## Na2In2SiS6 (space group Cc)
HSE results
calculated minimum direct band gap: 3.46 eV
calculated Eg (with SOC): 3.45 eV
observed: band gap 3.27 eV (monoclinic)

## MgGa2GeN4 (space group #121)
r²SCAN results
calculated minimum direct band gap: 2.57 eV

## ZnAlPSe (space group R3m)
HSE06+D3 results
calculated minimum direct band gap: 3.26 eV
calculated Eg (with SOC): 2.77 eV
density: 4.03 g/cm^3
formation energy with respect to competing phases: 16 meV/atom

## Cu2CdGeTe2S2 (space group #5)
HSE results
calculated minimum direct band gap: 1.04 eV

## double perovskite Ba2ZnUO6
HSE results
calculated minimum direct band gap: 3.73 eV
density: 7.58 g/cm^3
formation energy with respect to competing phases: 39 meV/atom

## CdSnSbP (space group #24)
HSE results
calculated minimum direct band gap: 0.37 eV
calculated Eg (with SOC): 0.22 eV

## ordered Hg0.5Cd0.5Te (space group #122)
HSE results
calculated minimum direct band gap: 0.69 eV
calculated Eg (with SOC): 0.39 eV

## stannite-type Cu2HgGeTe4
HSE results
calculated minimum direct band gap: 0.42 eV
density: 6.56 g/cm^3
formation energy with respect to competing phases: -13 meV/atom
observed: density 6.783 g/cm³ (stannite, 300 K, X-ray)

## CuCrZrS4 (space group Imma)
HSE results
calculated minimum direct band gap: 0.88 eV

## Ca2Ge (space group Fm-3m)
HSE results
calculated minimum direct band gap: 1.08 eV
calculated Eg (with SOC): 0.99 eV

## Ag2PdPt3S8 (space group #10)
HSE results
calculated minimum direct band gap: 1.05 eV
calculated Eg (with SOC): 0.78 eV

## KNaZnAs2O7 (space group P21/c)
HSE results
calculated minimum direct band gap: 5.22 eV

## Y3VO6 (space group #148)
HSE results
calculated minimum direct band gap: 3.11 eV

## Ba2PN3 (space group Cmce)
HSE results
calculated minimum direct band gap: 2.49 eV
calculated Eg (with SOC): 2.49 eV

## CsTbMgTe3 (space group Cmcm)
HSE results
remark: 4f levels left out
calculated minimum direct band gap: 2.47 eV
calculated Eg (with SOC): 2.09 eV

## Cd4ZnTe5 (space group I-4)
HSE results
calculated minimum direct band gap: 1.61 eV
calculated Eg (with SOC): 1.30 eV
density: 5.64 g/cm^3
formation energy with respect to competing phases: 4 meV/atom
observed: Cd4ZnTe5 (alloy, F-43m): band gap 1.57 eV (300 K, optical transmission cut-on)

## Pb3SnTe4 (space group #123)
HSE06+D3 results
calculated minimum direct band gap: 0.51 eV
calculated Eg (with SOC): 0.00 eV
density: 8.11 g/cm^3
formation energy with respect to competing phases: 6 meV/atom

## BaCdPF (space group #129)
HSE results
calculated minimum direct band gap: 1.86 eV

## Sr3Al3N5 (space group #2)
HSE results
calculated minimum direct band gap: 3.55 eV
calculated Eg (with SOC): 3.34 eV

## Zn2InGaO5 (space group #194)
HSE results
calculated minimum direct band gap: 3.10 eV
calculated Eg (with SOC): 3.08 eV
observed: band gap 3.23 eV (powder, optical gap)

## YInO3 (space group #73)
HSE results
calculated minimum direct band gap: 3.65 eV
calculated Eg (with SOC): 3.65 eV
density: 5.99 g/cm^3
formation energy with respect to competing phases: 38 meV/atom
observed: YInO3 (P63cm): band gap 3.8 eV (powder, diffuse reflectance edge)

## BiTiNbO6 (space group #33)
HSE results
calculated minimum direct band gap: 3.68 eV
calculated Eg (with SOC): 3.55 eV

## ZnSn(BO3)2 (space group #148)
HSE results
calculated minimum direct band gap: 5.63 eV

## YMoO3 (space group #62)
r2SCAN+U results
calculated minimum direct band gap: 3.16 eV